When ordered In₀.₈₇₅Ga₀.₁₂₅Se [R3m] is calculated with HSE06+D3, the lattice constant a is 7.988 Å, the lattice constant c is 25.59 Å, the density is 5.303 g/cm³, the mean distance to the nearest neighbour is 2.593 Å and the mean spacing of the layers is 8.529 Å.
We ran rev-vdW-DF2 on Hf2VS4Te2 [C2/m] and found that its density of states within about 0.4 eV of the Fermi level is 0.475 states/eV per atom, its spin polarisation near the Fermi level is 57.85 % and its largest spin moment on one atom is 1.350 μB.
When aluminum-site ruthenium (Ru(Al)) in cubic aluminum nitride [F-43m] (with 3.7% ruthenium) is calculated with GGA-PBEsol, the net spin moment of the cell is 1 μB and the largest spin moment on one atom is 0.356 μB.
We ran r2SCAN+D3(BJ) on a nanosheet of ScBi₄SbTe₉ [Cm] (2L) (remark: doubtful) and found that its electron affinity is 4.60 eV.
We ran mBJ on Mg₃ZnC₄N₈ [R-3m] (remark: doubtful) and found that its hole mass (harmonic mean over directions) is 1.076 m_e.
When a neutral K-on-Ac antisite in KAcCl4 [P4/mmm] (24-atom cell) is calculated with HSE06, the calculated widest gap near the Fermi level is 6.007 eV and the calculated gap between filled and empty levels is 0.000 eV.
When the Fr₂MoOCl₅(100) surface [I4mm] (thickness t = 3.6 Å) is calculated with HSE06, the calculated band gap is 2.91 eV.
When Te substituting for Ti in TiS2 [I41/amd] (1 in 8) is calculated with GGA-PBEsol, the substitution energy is 4.24 eV.
When the ZrNiGe(010) surface [Pnma] (thickness t = 5.8 Å) is calculated with r²SCAN, the mean distance to the nearest neighbour is 2.466 Å, the distance between the film's outermost nuclei is 4.226 Å and the shortest distance between two atoms is 2.335 Å.
When titanium-site tellurium (Te(Ti)) (site 1 of 2) in La₄Ti₃O₁₂ [R-3] (sublattice concentration 1/6) is calculated with r²SCAN, the calculated gap between filled and empty levels is 1.523 eV.
When CsKMnCl4Br2 [I-4m2] is calculated with MACE-MPA-0 (machine-learned potential), the bulk modulus is 8 GPa.
We ran r2SCAN+D3(BJ) on P substituting for S (site 3 of 4) in TaNb2WS8 [P-6m2] (1 in 32) (remark: doubtful: the cells may differ in a second way, such as a distortion that only some of them made, so their differences needn't come from the stated change) and found that its density of states within about 0.4 eV of the Fermi level is 0.479 states/eV per atom.
When Li₃VO₄ (lithium orthovanadate) [P2/c] is calculated with r²SCAN, the volume is 8.4 Å³ per atom. In experiments on Li3VO4 (Pmn21), the volume is 10.65 Å³/atom (diffraction).
When ZrMnPt₂ [I-4m2] is calculated with GGA-PBEsol, the lowest optical phonon at the zone centre (negative if imaginary) is 114.9 cm⁻¹.
We ran GGA-PBEsol on the (100) surface of HfTi2Si2 [P4/mbm] (6.9 Å film) and found that its density of states within about 0.2 eV of the Fermi level is 1.120 states/eV per atom.
We ran r²SCAN on a neutral C interstitial in Hf2Ta2C3 [P-1] (35-atom cell, from the pure elements) and found that its formation energy is -1.16 eV.
When the (11-20) surface of Mn3Co3Si2 [R3m] (3.9 Å film) is calculated with HSE06, the calculated band gap is 0.00 eV.
We ran HSE06+D3 on Sc₂O₂ClBr [Pmm2] and found that its calculated band gap is 4.89 eV.
We ran r²SCAN on HfMnAu4 [P4/mmm] and found that its lattice constant a is 3.489 Å and its lattice constant c is 8.721 Å.
When a neutral selenium vacancy defect (Vac(Se)) (site 2 of 3) in Cd₅SSe₃Te [Cm] (30-atom cell, chemical potentials of the pure elements) is calculated with r²SCAN, the formation energy is 3.08 eV.
We ran optPBE-vdW on the (10-11) surface of Nb3W2Mo2 [R-3m] (3.8 Å film) (remark: doubtful: it includes the strain energy of another functional's geometry) and found that its surface energy is 3.22 J/m².
We ran TM on HfTi₂ZrO [P4/mmm] and found that its density of states within about 0.4 eV of the Fermi level is 0.884 states/eV per atom.
We ran WC on Rh3Cu4 [I4/mmm] and found that its density of states within about 0.4 eV of the Fermi level is 1.011 states/eV per atom.
When the K2NiF4-type dicalcium silicate(100) surface (thickness t = 8.9 Å) is calculated with GGA-PBEsol, the electron affinity is 1.52 eV.
We ran r2SCAN+SOC on palladium-site platinum (Pt(Pd)) in Sc₄Ru₃Pd [P4/mmm] (sublattice concentration 1/4) (remark: doubtful: it includes the strain energy of another functional's geometry) and found that its substitution energy is -0.81 eV.
We ran EAM (force field) on Pt₂Pd₃Cu [P4/mmm] and found that its volume is 14.3 Å³ per atom.
When In substituting for Ge (next to 4 Sn) in Sn5Ge7 [P3] (1 in 21) is calculated with GGA-PBEsol, the substitution energy is 0.54 eV.
When Pd₂AuIn₂ [P4/mbm] is calculated with MACE-MPA-0 (machine-learned potential) (remark: without LO-TO splitting), the highest zone-center phonon frequency is 185 cm⁻¹.
When a neutral hydrogen interstitial defect (Hᵢ) in TaCrGaC [P-6m2] (32-atom supercell) is calculated with PBEsol+DMFT, the largest lasting moment of a d shell in the paramagnet is 0.793 μB and the largest instantaneous moment of a d shell is 2.115 μB.
We ran PET-OMat-S (machine-learned potential) on Ag2AlTe3 [Cc] (remark: without LO-TO splitting) and found that its highest zone-center phonon frequency is 296 cm⁻¹.
When a neutral Ga vacancy (site 6 of 6) in Ga2SeS [Cm] (36-atom cell, from the pure elements) is calculated with rVV10, the formation energy is 2.41 eV.
When the Pb₄SnS₄Se(010) surface [Cm] (thickness t = 4.2 Å) is calculated with r²SCAN, the surface energy is 0.18 J/m².